Compound  Symmetry  Case  expt.  Method  Remark  Result
In2K3I5  I4/mmm  -  -  HSE06  -  calculated band gap 2.35 eV
MgSrBa2  P4/mmm  -  -  PBEsol  -  density of states within about 0.2 eV of the Fermi level 1.259 states/eV per atom; mean Fermi velocity 2.429 10⁵ m/s; shear modulus (Hill average) 8.17 GPa; Young's modulus (Hill average) 20.24 GPa; elastic constant C11 23.32 GPa; elastic constant C12 6.01 GPa
Bi2GaIn  P3m1  -  -  r²SCAN  -  density 7.082 g/cm³; mean distance to the nearest neighbour 2.816 Å; lattice constant a 4.649 Å; lattice constant c 22.64 Å; mean distance from the Bi site to its 4 nearest neighbours 2.843 Å
L12 Pd3Fe  -  -  -  LDA  -  lowest optical phonon at the zone centre (negative if imaginary) 138.3 cm⁻¹
Li3Fr2I2Br3  C2/m  -  -  SOGGA  -  formation energy -1.59 eV per atom
cubic perovskite strontium metasilicate  -  P = 15 GPa  -  HSE06  -  calculated smallest direct gap 6.385 eV
VTi4C4  I4/m  same cell size and shape as Ti4HfC4  -  PBEsol  without LO-TO splitting  highest zone-center phonon frequency 667 cm⁻¹
Al2Ga2N3As  P3m1  P = 10 GPa  -  LDA  -  volume 12.2 Å³ per atom
Mo3S4SeTe  Cm  -  -  r²SCAN+D3(BJ)  -  hole mass (harmonic mean over directions) 0.914 m_e
MoTaS3Te  P3m1  (0001) in-plane biaxial strain of +1%  -  LDA  -  net magnetic moment 0.00 μB per atom
Al2InScN4  C2/m  (100) in-plane biaxial strain of -0.8%  -  r²SCAN  -  longest distance from In to its first shell of neighbours 2.263 Å; strain normal to the (100) plane 0.277 %
HgGaAlS3Se  P1  -2% biaxial strain in the (010) plane  -  r²SCAN  -  volume 23.1 Å³ per atom
Ca3As2P  P-62m  +1.5% [0001] uniaxial strain  -  SevenNet-0 (machine-learned potential)  without LO-TO splitting  highest zone-center phonon frequency 378 cm⁻¹
NaLuO2  P63/mmc  -  -  HSE06  -  calculated smallest direct gap 5.310 eV
W3Rh  Pm-3m  -  -  SevenNet-l3i5 (machine-learned potential)  -  volume 15.8 Å³ per atom
Ta2O5 (tantalum pentoxide)  C2/m  (100) in-plane biaxial strain of +1%  unstrained Ta2O5 (Amm2): band gap 4.0 eV (powder, diffuse reflectance)  HSE06  -  calculated smallest direct gap 4.336 eV
W4V  R-3m  -  -  HSE06  -  calculated band gap 0.00 eV
VAgBeO4  I-4  -  -  LDA  -  calculated smallest direct gap 1.848 eV
Zn3Ca  Pm-3m  -  -  HSEsol  -  density of states within about 0.2 eV of the Fermi level 0.421 states/eV per atom; mean Fermi velocity 9.048 10⁵ m/s
Na5F4Br  I4/m  -  -  HSE06  -  calculated band gap 6.56 eV
Rb2CsBr3F6  C2/m  -  -  HSE06  -  hole mass (harmonic mean over directions) 3.219 m_e; highest zone-centre vibration of the computed cell 475.5 cm⁻¹; energy of mixing from RbBrF2 and CsBrF2 in the R-3m structure 0.511 meV/atom
MoSn2S6  R-3  -  -  r²SCAN+rVV10  -  lowest optical phonon at the zone centre (negative if imaginary) -95.37 cm⁻¹
SnO  P213  -  SnO (P4/nmm): volume 18.13 Å³/atom (296 K, diffraction)  r²SCAN  -  volume 18.2 Å³ per atom
RhIrMo2  P4/mmm  (001) in-plane biaxial strain of +1.6%  -  PBEsol+SOC  -  density of states within about 0.2 eV of the Fermi level 0.541 states/eV per atom; mean Fermi velocity 6.552 10⁵ m/s